compound & symmetry & case & functional & remark & result & measured \\
\hline
ordered Sc₀.₅In₀.₅N & No. 164 & - & DFT (PBE) & - & hole conductivity effective mass (directional harmonic mean) 0.424 mₑ & - \\
Be₃Ni & No. 221 & - & r2SCAN meta-GGA & - & enthalpy of formation -0.26 eV per atom & - \\
cobalt aluminide & No. 194 & - & DFT (PBE) & - & magnetic moment per atom 0.33 μB/atom & - \\
Cs₄Ge₃S₃ & No. 42 & P = 1 GPa & DFT (PBEsol) & - & volume 33.4 A^3/atom & - \\
CsPbI2Br & Pmmm & started as P21/m & WC & doubtful: it includes the strain energy of another functional's geometry & relative total energy (Pmmm phase taken as zero) -0.08 meV/atom & - \\
AgFe₃Ni₂Pt₆ & No. 12 & +1.2% (010) biaxial strain & SevenNet-0 (machine-learned potential) & - & volume 14.4 A^3/atom & - \\
Fe₃Te₃Tl & No. 176 & - & DFT (PBE) & - & a 9.464 angstrom; unit-cell parameter c 4.249 angstrom; density ρ 7.606 g/cm3; nearest-neighbor distance averaged over all atoms 2.713 angstrom; shortest Fe–X distance (X in the first shell) 2.491 angstrom; maximum distance from Fe to its first-shell neighbors 2.688 angstrom & a = 9.35, c = 4.223 Å (diffraction) \\
Fe₈Ni₃Pt & No. 164 & - & EAM (force field) & - & elastic stiffness coefficient c44 37.78 GPa; ν_VRH 0.372; longitudinal sound velocity v_l (polycrystalline) 4.458 km/s; shear sound speed (polycrystalline) 2.013 km/s; Debye temperature derived from elastic moduli 297.9 K & - \\